DFT results

Calculations on the (101) TlSe-type TlInTe2 surface (10.9 Å thick film) with r2SCAN yield an average distance from each atom to its closest neighbor of 2.911 Å, a vertical distance between the film's topmost and bottommost nuclei of 9.496 Å and a closest atom–atom distance of 2.649 Å. With HSE06, we obtain for a 2D form of BiSbTe3 (remark: doubtful) an ionization potential of 5.4 eV. With PBEsol, we obtain for Mn2Fe3 (C2/m) a volume of 11 Å³ per atom. Calculations on a neutral Sn antisite on the Ge site (Sn_Ge) (site 6 of 7) in tin germanide SnGe7 (R3m) (32-site supercell) with r2SCAN yield a mean outward NN displacement Δr around the defect of 0.108 Å and a max. displacement of host atoms of 0.126 Å. With PBEsol, we obtain for Sb substituting for Ru in KLaRu2O6 (Amm2) (1 in 6) (remark: doubtful: the moment doesn't fit the electron count, so bands are partly filled on this k-mesh) a total spin magnetic moment of the cell of 1.667 μB and a largest local magnetic moment (spin contribution) of 0.894 μB. Calculations on the (10-10) facet of Ni-Ag-Cu compound NiAgCu2 (P-3m1) (4.6 Å thick film) with LDA (remark: doubtful: it includes the strain energy of another functional's geometry) yield a surface energy γ of 1.8 J m-2. With r2SCAN, we obtain for Cu3TaSe2S2 (Cmm2) a mean separation ⟨d⟩ between sulfur and its 4 closest neighbors of 2.328 Å. Experimentally, TaVO5 (Pnma) has a volume of 16.19 Å³/atom (diffraction). With r2SCAN, we obtain for TaVO5 (Pmn21) a volume of 13 Å³ per atom. With PET-OMat-S (machine-learned potential), we obtain for the (0001) facet of Li-Mg compound LiMg2 (P6_3/mmc) (22.7 Å thick film) a surface energy γ of 0.6 J m-2. In experiments on bulk AgInTe2 (I-42d), the band gap is 1.0 eV (approximate). Calculations on the (11-20) facet of silver indium telluride AgInTe2 (R-3m) (8.4 Å thick film) with optB88-vdW yield a calculated bandgap energy of 0.0 eV. Calculations on Al3P2As (C222) with PBEsol yield a lattice parameter a of 5.544 Å, a b of 16.60 Å and a cell length c of 5.544 Å. Calculations on a neutral S vacancy (site 2 of 3) in Zr2S3Se (P3m1) (24-atom cell) with rSCAN (remark: doubtful: the moment doesn't fit the electron count, so bands are partly filled on this k-mesh) yield a calculated HOMO-LUMO energy gap ΔEHL of 0.000 eV. With PBEsol, we obtain for Cd2SSe (R-3m) a lattice parameter a of 3.890 Å and a cell length c of 19.11 Å. With r2SCAN, we obtain for a neutral C vacancy (V_C) in Ti2NbCN2 (P3m1) (24-atom supercell, elemental reference states) a defect formation energy of 1.3 eV. With PBEsol, we obtain for the indium gallium phosphide In3GaP4 (Cm) a formation energy from the elements of -0.2 eV per atom. Calculations on a substitutional B impurity at the Ge site (B_Ge) (site 2 of 5) in SiGe7 (Amm2) (substitution level 1/28) with PBE yield a lattice parameter a of 4.006 Å, a b of 8.015 Å, a cell length c of 11.30 Å, an average nearest-neighbor distance at the 4-coordinate dopant site of 2.156 Å and a volume change per atom of -3.553 %. With LDA, we obtain for the (100) surface of MgZn2O3 (C2/m) (13.4 Å film) a surface energy γ of 2.1 J m-2. With PBEsol, we obtain for a neutral Sc self-interstitial (Sc_i) in B1 ScP (32-site supercell) a near-Fermi-level density of states (DOS, window half-width ≈ 0.4 eV) of 0.226 states/eV per atom. With PBE, we obtain for the (11-20) surface of sudburyite (PdSb) (P63/mmc) (8.1 Å film) a near-Fermi-level density of states (DOS, window half-width ≈ 0.2 eV) of 0.479 states/eV per atom. Calculations on the Li-Ag compound LiAg3 (Imm2) with LAK (remark: doubtful: it includes the strain energy of another functional's geometry) yield a formation energy from the elements of 0.0 eV per atom. Experiment gives undoped ZnTe (zincblende, F-43m) a band gap of 2.28 eV (300 K). With PBE, we obtain for a neutral Te self-interstitial (Te_i) in zinc telluride ZnTe (I-4m2) ((001)-oriented, in-plane biaxial strain of +1.2%, supercell size 32 atoms) a calculated max. energy gap near EF of 0.829 eV and a calculated HOMO-LUMO energy gap ΔEHL of 0.829 eV. Calculations on the Al-Mn-Cu compound Al2MnCu (P4/mmm) with WC yield a near-Fermi-level density of states (DOS, window half-width ≈ 0.2 eV) of 0.404 states/eV per atom, a Fermi velocity averaged over the Fermi surface of 4.488 10⁵ m/s, a spin polarization around the Fermi energy of -3.37 % and a largest local magnetic moment (spin contribution) of 2.222 μB. With PBE, we obtain for TiMo3C2N2 (P-3m1) a near-Fermi-level density of states (DOS, window half-width ≈ 0.4 eV) of 0.338 states/eV per atom. Calculations on a substitutional Zr impurity at the Sc site (Zr_Sc) (site 1 of 2) in lutetium scandium nitride LuSc3N4 (R-3m) (substitution level 1/12) with PET-OMat-S (machine-learned potential) yield a substitution energy of -0.3 eV. Calculations on a neutral Sb antisite on the S site (Sb_S) in Sb2SSeI2 (Pmn2_1) (24-site supercell) with PBE+D3(BJ) yield a total spin magnetic moment of the cell of 0.941 μB and a largest local magnetic moment (spin contribution) of 0.127 μB. With PBE, we obtain for a substitutional S impurity at the Cl site (S_Cl) (9-fold site) in BaSrF2Cl2 (Imma) (substitution level 1/8) a lattice parameter a of 6.066 Å, a b of 6.128 Å, a cell length c of 14.45 Å, an average nearest-neighbor distance at the 9-coordinate dopant site of 3.217 Å and a volume change per atom of 0.457 %. With LDA, we obtain for Sn5Si3 (P-43m) a Hill-averaged shear modulus GH of 38.26 GPa, an isotropic Young's modulus in the Voigt–Reuss–Hill (VRH) scheme of 94.62 GPa, a highest zone-center phonon frequency of the computed cell of 342.4 cm⁻¹ and an alloy formation energy referenced to the Fd-3m phases of silicon and tin of 130.0 meV per atom. Calculations on the (001) facet of hafnium selenide HfSe2 (P2_1/c) (16.2 Å thick film) with r2SCAN (remark: doubtful: it includes the strain energy of another functional's geometry) yield a surface energy γ of 0.7 J m-2. With LDA, we obtain for the titanium niobium nitride Ti2NbN3 (P-1) a near-Fermi-level density of states (DOS, window half-width ≈ 0.4 eV) of 0.418 states/eV per atom. With rSCAN, we obtain for H substituting for N (site 1 of 3) in Hf3CN2 (P2/m) (1 in 8) (remark: doubtful: it includes the strain energy of another functional's geometry) a substitution energy of 3.2 eV. Calculations on a 2D form of Al2TeSe with PBE (remark: doubtful) yield an ionization potential of 5.5 eV. With LDA, we obtain for a 2D form of Td-WTe2 (1L) (remark: doubtful: the average over energy may be far from the value at the Fermi level itself, and can even change the other way) a near-Fermi-level density of states (DOS, window half-width ≈ 0.2 eV) of 0.175 states/eV per atom.